We ran r2SCAN+rVV10 on a neutral Co interstitial in SrCoAsO6 [P312] (27-atom cell) and found that its net spin moment of the cell is 3 μB and its largest spin moment on one atom is 0.762 μB.
We ran HSE06 on the In<sub>Pd</sub> defect in a sheet of PdGeS<sub>3</sub> (1 in 4) (remark: doubtful) and found that its theoretical widest gap near the Fermi level is 1.207 eV.
We ran r2SCAN+rVV10 on the Nb<sub>Bi</sub> defect (site 1 of 2) in beta-BiTaO<sub>4</sub> (1 in 4) (remark: doubtful: differences from other cells or methods may come from unequal k-meshes, smearings or other settings) and found that its largest spin moment on one atom is 1.112 μB.
When the Bi<sub>Sn</sub> defect in tetragonal Zn<sub>2</sub>SnSiN<sub>4</sub> [I-4] (1 in 5) is calculated with r2SCAN, the theoretical widest gap near the Fermi level is 0.837 eV and the theoretical gap between filled and empty levels is 0.000 eV.
We ran HSE06 on Cr substituting for Al in NiAs-type AlP [P63/mmc] (1 in 18) and found that its density of states within about 0.4 eV of the Fermi level is 0.098 states/eV per atom, its spin polarisation near the Fermi level is 4.11 %, its net spin moment of the cell is 2.94 μB and its largest spin moment on one atom is 3.037 μB.
When the neutral La<sub>Zr</sub> defect (site 2 of 2) in rhombohedral La<sub>4</sub>Zr<sub>3</sub>O<sub>12</sub> [R-3] (38-atom cell) is calculated with PBEsol, the net spin moment of the cell is 1 μB and the largest spin moment on one atom is 0.262 μB.
When the Ga<sub>Ge</sub> defect in tetragonal SrPdAgGe<sub>2</sub> [I-4m2] (1 in 10) is calculated with HSE06, the substitution energy is 0.0 eV.
We ran PBEsol on huanzalaite (MgWO<sub>4</sub>) (remark: doubtful) and found that its hole mass (harmonic mean over directions) is 2.443 m_e.
We ran PBEsol on the (101) surface of InBi [P4/nmm] (10.4 Å film) and found that its mean distance to the nearest neighbour is 3.080 Å, its distance between the film's outermost nuclei is 8.024 Å and its shortest distance between two atoms is 3.051 Å.
We ran PET-OMAD-S (machine-learned potential) on rhombohedral CdCN<sub>2</sub> [R-3m] and found that its volume is 13 Å³ per atom. In the lab, CdCN2 (R-3m) shows a volume of 13.10 Å³/atom (diffraction).
We ran vdW-DF2 on the In<sub>Po</sub> defect in cubic Rb<sub>2</sub>PoBr<sub>6</sub> [Fm-3m] (1 in 4) (remark: doubtful: the moment doesn't fit the electron count, so bands are partly filled on this k-mesh) and found that its net spin moment of the cell is 0.643 μB and its largest spin moment on one atom is 0.051 μB.
When monoclinic Cu<sub>2</sub>HfSe<sub>3</sub>(110) surface [C2/m] (11.2 Å film) is calculated with HSE06, the surface energy is 0.5 J/m².
When S substituting for Se (next to 3 Cd and 1 Zn) in Cd2ZnSe3 [P31m] (1 in 18) is calculated with DSH, the theoretical widest gap near the Fermi level is 2.306 eV and the theoretical gap between filled and empty levels is 2.306 eV. In experiments on undoped Cd2ZnSe3 (alloy, P63mc), the band gap is 1.99 eV (295 K, photoluminescence).
When Hg substituting for Ga in HfTi2Ga2 [P4/mbm] (12.5% Hg) is calculated with HSE06 (remark: doubtful: the cells may differ in a second way, such as a distortion that only some of them made, so their differences needn't come from the stated change), the density of states within about 0.4 eV of the Fermi level is 0.679 states/eV per atom.
We ran r2SCAN on triclinic In<sub>2</sub>AsSb [P1] and found that its lattice constant a is 4.480 Å, its lattice constant b is 7.752 Å and its lattice constant c is 7.760 Å.
We ran HSE06 on the neutral Va<sub>Sb</sub> defect (site 3 of 7) in monoclinic In<sub>4</sub>Al<sub>3</sub>Sb<sub>7</sub> [Cm] (42-atom cell, from the pure elements) (remark: doubtful: it includes the strain energy of another functional's geometry) and found that its defect formation energy is 4.0 eV.